With r²SCAN, we obtain for kagome-staircase nickel orthovanadate (remark: the magnetic order is undecided) a site magnetic moment (max.) of 1.61 Bohr magnetons, a net magnetization of 0.17 T and a FM stabilisation energy against the most favourable competing order of -2 meV per magnetic atom. In the lab, it shows an ordered moment of 2.4 μB (single crystal, for Ni, 0.1 K, single-crystal neutron diffraction).